rock-salt HfC in Fm-3m; GGA-PBEsol (remark: without LO-TO splitting); highest optical phonon frequency at Γ: 452 cm^-1
Al2PAs in P3m1; PET-OMAD-S (machine-learned potential) (remark: without LO-TO splitting); highest optical phonon frequency at Γ: 409 cm^-1
hcp Cd, at 6 GPa; PBEsol+D3(BJ) (remark: without LO-TO splitting); highest optical phonon frequency at Γ: 143 cm^-1
CsCl-type CoSi; r2SCAN meta-GGA (remark: without LO-TO splitting); highest optical phonon frequency at Γ: 294 cm^-1 [lab value: CoSi (P213): highest zone-centre phonon 420 cm⁻¹ (single crystal, infrared reflectivity)]
CdZnTe2 in P-4m2, -1% uniaxial strain along [100]; bond-order (force field) (remark: without LO-TO splitting); highest optical phonon frequency at Γ: 237 cm^-1
MgCo3O4 in Cm; SevenNet-0 (machine-learned potential) (remark: without LO-TO splitting); highest optical phonon frequency at Γ: 493 cm^-1
TiWN2 in Pmm2; DFT-LDA (remark: doubtful: differences from other cells or methods may come from unequal k-meshes, smearings or other settings; without LO-TO splitting); highest optical phonon frequency at Γ: 650 cm^-1
InGa3Al2P6 in P-4m2; GFN1-xTB (tight binding) (remark: without LO-TO splitting); highest optical phonon frequency at Γ: 399 cm^-1
SnGeC14 in P-42m; GFN1-xTB (tight binding) (remark: without LO-TO splitting); highest optical phonon frequency at Γ: 1298 cm^-1
InGaAlN3 in Cc; PET-OMAD-S (machine-learned potential) (remark: without LO-TO splitting); highest optical phonon frequency at Γ: 687 cm^-1
Bi2Te3, 2D sheet; vdW-DF (remark: without LO-TO splitting); highest optical phonon frequency at Γ: 140 cm^-1
CdHgSSe in R3m, at 1 GPa; PET-MAD-S 1.6 (machine-learned potential) (remark: without LO-TO splitting); highest optical phonon frequency at Γ: 249 cm^-1
SnSi2 in I-4m2; GGA-PBEsol (remark: without LO-TO splitting); highest optical phonon frequency at Γ: 434 cm^-1
HfZrS4 in P-3m1, at 4 GPa; PBE+D3(BJ) (remark: without LO-TO splitting); highest optical phonon frequency at Γ: 363 cm^-1
Ge4SSe3 in P4/mmm; GGA-PBE (remark: without LO-TO splitting); highest optical phonon frequency at Γ: 187 cm^-1
wurtzite GaSb, +1% biaxial strain in the (0001) plane, other dimensions held; r2SCAN meta-GGA (remark: without LO-TO splitting); highest optical phonon frequency at Γ: 222 cm^-1 [lab value: GaSb (F-43m): highest zone-centre phonon 226 cm⁻¹ (by Raman scattering, on a bulk sample)]
V3WO8 in P2/m; SevenNet-l3i5 (machine-learned potential) (remark: doubtful: it relaxed to a cell whose proportions differ from the given one's by over 8%; without LO-TO splitting); highest optical phonon frequency at Γ: 751 cm^-1
RbF in Fm-3m; DFT-LDA (remark: without LO-TO splitting); highest optical phonon frequency at Γ: 174 cm^-1 [lab value: highest zone-centre phonon 156 cm⁻¹ (far-infrared reflection)]
hcp Mg in P63/mmc, -2.4% biaxial strain in the (11-20) plane; GGA-PBEsol (remark: without LO-TO splitting); highest optical phonon frequency at Γ: 275 cm^-1 [lab value: unstrained Mg (hcp, P63/mmc): highest zone-centre phonon 7.23 THz, or 241 cm⁻¹ (290 K, Γ3+ mode, from force-constant fit to measured phonon data)]
Ag2H6SeSO10 in P1; MACE-MPA-0 (machine-learned potential) (remark: without LO-TO splitting); highest optical phonon frequency at Γ: 3176 cm^-1
Zr2CN in P4/mmm, +1.5% uniaxial strain along [001]; DFT-LDA (remark: without LO-TO splitting); highest optical phonon frequency at Γ: 535 cm^-1
AgAlS2 in P3m1; GGA-PBEsol (remark: without LO-TO splitting); highest optical phonon frequency at Γ: 445 cm^-1
Mg2PtCd in P63/mmc; PET-OMAD-S (machine-learned potential) (remark: without LO-TO splitting); highest optical phonon frequency at Γ: 323 cm^-1
HfTi3Si8 in Amm2; PET-OMat-S (machine-learned potential) (remark: without LO-TO splitting); highest optical phonon frequency at Γ: 449 cm^-1